{"formula": "AlB2 (aluminum diboride)", "sg": "P6/mmm, hexagonal", "case": "+2.4% uniaxial deformation along [11-20]", "xc": "MACE-MPA-0 (machine-learned potential)", "remark": "without LO-TO splitting", "highest Γ-point phonon frequency [cm-1]": 634, "experimental value": "unstrained AlB2 (hexagonal AlB2-type, P6/mmm): highest zone-centre phonon = 980 cm⁻¹ (Raman scattering)"}
{"formula": "Li2BaMg2Ga2", "sg": "R-3m, rhombohedral", "xc": "PBEsol", "ΔEf [eV atom⁻¹]": -0.23}
{"formula": "CoGaAl2", "sg": "Cmcm", "xc": "SevenNet-l3i5 (machine-learned potential)", "shear modulus (VRH average) [GPa]": 28.89, "VRH-averaged elastic modulus E [GPa]": 78.90, "Hill-averaged Poisson ratio": 0.365, "longitudinal sound speed in the polycrystalline material [km/s]": 5.085, "transverse sound velocity vt of the polycrystalline aggregate [km/s]": 2.341, "Debye temperature from elastic wave velocities [K]": 322.9}
{"formula": "KLi2Ag2NBr2", "sg": "R-3m, rhombohedral", "xc": "r2SCAN", "computed Eg [eV]": 0.82}
{"formula": "ScRhTe", "sg": "F-43m", "case": "+2.25% biaxial strain in the (001) plane", "xc": "r2SCAN", "volume [Å^3/atom]": 21.1}
{"formula": "Rb4H3I", "sg": "Pm-3m", "xc": "DD-PBE0", "computed Eg [eV]": 5.19}
{"formula": "B1 cadmium sulphide", "case": "(111) biaxial strain, ε = +1%", "xc": "MACE-MPA-0 (machine-learned potential)", "total energy per atom referenced to zero strain [meV/atom]": 1.470, "⟨σ∥⟩ (tension positive) [GPa]": 1.117}
{"formula": "BeMgGe2As4", "sg": "I-42m", "xc": "BEEF-vdW", "lowest optical phonon frequency at Γ (imaginary shown as negative) [cm-1]": 82.28}
{"formula": "Ti8Mo2CoNi", "sg": "I4/mmm, tetragonal", "xc": "r²SCAN+rVV10", "ΔEf [eV atom⁻¹]": -0.11}
{"formula": "GaAl2N3", "sg": "Immm, orthorhombic", "case": "P = 4 GPa", "xc": "PET-OMat-S+D3(BJ) (machine-learned potential)", "volume [Å^3/atom]": 8.5}
{"formula": "cubic scandium nitride", "case": "+1.5% uniaxial deformation along [111]", "xc": "SCAN", "volume [Å^3/atom]": 11.5, "experimental value": "unstrained ScN (Fm-3m): volume = 11.39 Å³/atom (diffraction)"}
{"formula": "TiTa4Mo", "sg": "C2/m, monoclinic", "case": "+0.75% uniaxial deformation along [100]", "xc": "PET-OMat-S (machine-learned potential)", "volume [Å^3/atom]": 17.6}
{"formula": "TiNb3Co4Ni2Al2", "sg": "Cm, monoclinic", "xc": "r2SCAN", "D(E) averaged from about 0.4 eV below to about 0.4 eV above EF [states/eV per atom]": 0.838, "ω_max(Γ) of the simulation cell [cm-1]": 410.0}
{"formula": "Sc2AuIn", "sg": "P4/mmm, tetragonal", "xc": "SG4", "remark": "doubtful", "mean Fermi velocity ⟨vF⟩ [10⁵ m/s]": 3.200}
{"formula": "BaMg2Cu2", "sg": "I4/mmm, tetragonal", "xc": "LDA", "remark": "doubtful: it includes the strain energy of another functional's geometry", "ΔEf [eV atom⁻¹]": 0.00}
{"formula": "YCo2P2", "sg": "I4/mmm", "case": "-2.4% biaxial strain in the (100) plane", "xc": "r²SCAN+SOC", "computed Eg [eV]": 0.00}